DFT results

Task: estimate the PET-MAD-S 1.6 (machine-learned potential) result for SnGeSi4 in Imm2 (+0.5% biaxial strain in the (001) plane).
Answer: atomic volume 23 Å³ per atom

Task: estimate the PBEsol result for tetragonal BaTiO3 in P4mm, tetragonal (pressure: 8 GPa).
Answer: atomic volume 12 Å³ per atom
In experiments on BaTiO3 (P4mm) at ambient pressure, the volume is 12.85 Å³/atom (diffraction).

Q: What does GFN1-xTB (tight binding) give for In6As3SbP2 in P31m, trigonal (-2% axial strain in the [0001] direction)?
A: The total energy per atom referenced to zero strain is 2.639 meV per atom and the axial stress under uniaxial loading (tensile positive) is -1.451 GPa.

Q: What does PW91 give for K2Sn2AsSb in P3m1 (+2% uniaxial strain along [1-100]) (remark: doubtful: the gap is so narrow that the bands may be inverted)?
A: The CBM effective mass is 0.24 m_0.

Task: estimate the r2SCAN result for Ge3Hf3N8 in P-6, hexagonal (biaxial ε∥ = -3%, (0001) plane).
Answer: lattice strain Δd/d0 of the (0001) planes 1.867 %

Task: estimate the LDA result for diamond cubic Si.
Answer: K0 97 GPa
Experimentally, it has a bulk modulus of 98 GPa (diamond).

Q: What does HSE06@PBE give for ordered Ga0.375Al0.625N in Cm, monoclinic?
A: The calculated lowest direct band-gap energy E_dir is 4.594 eV.

Q: What does PBE0@PBE give for ferroelectric LiNbO3 in R3c?
A: The calculated lowest direct band-gap energy E_dir is 6.171 eV.
In experiments on LiNbO3 (R3c), the smallest direct gap is 4.3 eV (single crystal, 298 K, direct transition).

Q: What does PET-MAD-S 1.6 (machine-learned potential) give for the titanium niobium nitride TiNb4N5 in Immm, orthorhombic?
A: The min. optical phonon freq. at Γ (imag. as negative) is -34.12 cm^-1.

Q: What does PBEsol give for wurtzite BN (-1% axial strain in the [1-100] direction)?
A: The total energy per atom referenced to zero strain is 1.710 meV per atom and the axial stress under uniaxial loading (tensile positive) is -9.315 GPa.

Q: What does PET-OMat-S (machine-learned potential) give for IrCo3GeSi3 in R3, rhombohedral (pressure: 5 GPa) (remark: without LO-TO splitting)?
A: The highest phonon wavenumber at q = 0 (without LO–TO splitting) is 407 cm^-1.

Task: estimate the LDA result for NbMoCSi in R3m, rhombohedral (biaxial ε∥ = -1.2%, (11-20) plane).
Answer: density of states within about 0.2 eV of the Fermi energy 0.832 states/eV per atom and average vF 3.510 10⁵ m/s

Task: estimate the HSE06@PBE result for K3Cl2I in P-6m2, hexagonal (keeping the Tl3Cl2I lattice).
Answer: calculated band gap 4.3 eV

Q: What does PBEsol give for Ru2RhCo in Pmm2 (+3% biaxial strain in the (001) plane, other dimensions held) (remark: doubtful)?
A: The total energy per atom referenced to zero strain is 46.75 meV per atom.

Task: estimate the PET-MAD-S 1.6 (machine-learned potential) result for AlNbO4 in Imm2 (+3% biaxial strain in the (001) plane).
Answer: total energy per atom referenced to zero strain 10.05 meV per atom and average of the two in-plane principal stresses (tension taken as positive) 3.213 GPa

Task: estimate the PBEsol result for Ge2BiSb3Te8 in Pm (+4.5% shear strain between [100] and [010]).
Answer: total energy per atom referenced to zero strain 4.478 meV per atom and shear stress 0.850 GPa

Q: What does PBEsol give for the strontium calcium tungsten oxide Sr2CaWO6 in Fm-3m, cubic?
A: The calculated band gap is 2.8 eV.
Measurements on Sr2CaWO6 (double perovskite, P21/c) find a band gap of 3.51 eV (powder, optical gap quoted from earlier work).

Task: estimate the SevenNet-l3i5 (machine-learned potential) result for ordered Al0.5Ga1.5O3 in Pm, monoclinic.
Answer: atomic volume 10 Å³ per atom

Q: What does r2SCAN give for the Ag-Sn compound AgSn2 in Fm-3m, cubic?
A: The calculated band gap is 0.0 eV.

Task: estimate the PBE result for CuZrN2 in R-3m.
Answer: atomic volume 11 Å³ per atom

Q: What does LDA give for the manganese boride MnB4 in Immm, orthorhombic (ISPIN = 1)?
A: The a-axis length is 2.894 Å, the cell parameter along the b axis is 4.567 Å, the unit-cell edge length c is 5.300 Å, the ρ is 4.654 g/cc and the average nearest-neighbor distance is 1.758 Å.
Experimentally, MnB4 (C2/m) has a density of 4.45 g/cm³ (X-ray density).

Q: What does PBEsol give for the Ni-Ag compound NiAg in R-3m, rhombohedral?
A: The ρ is 10.20 g/cc, the average nearest-neighbor distance is 2.661 Å, the a-axis length is 2.693 Å, the unit-cell edge length c is 12.96 Å and the minimum distance from Ag to any other atom is 2.661 Å.

Q: What does MACE-MPA-0 (machine-learned potential) give for GdLuO3 in P3m1 (remark: without LO-TO splitting)?
A: The highest phonon wavenumber at q = 0 (without LO–TO splitting) is 491 cm^-1.

Task: estimate the r2SCAN+D3(BJ)-ATM result for CsNaPdI2Br4 in I-4m2, tetragonal.
Answer: atomic volume 34 Å³ per atom

Q: What does LDA give for a two-dimensional structure of Pt4Se3S3Te2 (remark: doubtful)?
A: The ionization potential is 5.1 eV.

Task: estimate the SCAN result for Cs2Pb2Br3I3 in Pmmm, orthorhombic.
Answer: directional harmonic mean hole mass ⟨1/mh*⟩⁻¹ 0.171 m_0

Task: estimate the HSE06 result for a sheet of TiSeTe (remark: doubtful: this k-mesh is coarse for a metal).
Answer: WF 4.9 eV

Q: What does RPBE give for HfRh3 in Pm-3m (at 4 GPa)?
A: The atomic volume is 15 Å³ per atom.
Experimentally, HfRh3 (Pm-3m) at ambient pressure has a volume of 14.96 Å³/atom (diffraction).

Q: What does PBE+U give for Li5Mn2Ni5O12 in C2?
A: The atomic volume is 9 Å³ per atom.

Q: What does PW91 give for PbZn2PSb in P4mm, tetragonal?
A: The calculated band gap is 0.0 eV.

Task: estimate the PBE+U result for Cd2CrP2O9 in Cc, monoclinic.
Answer: total magnetic moment per atom 0.1 μB/atom

Task: estimate the PBEsol result for YHfC2 in R-3m (remark: without LO-TO splitting).
Answer: highest phonon wavenumber at q = 0 (without LO–TO splitting) 596 cm^-1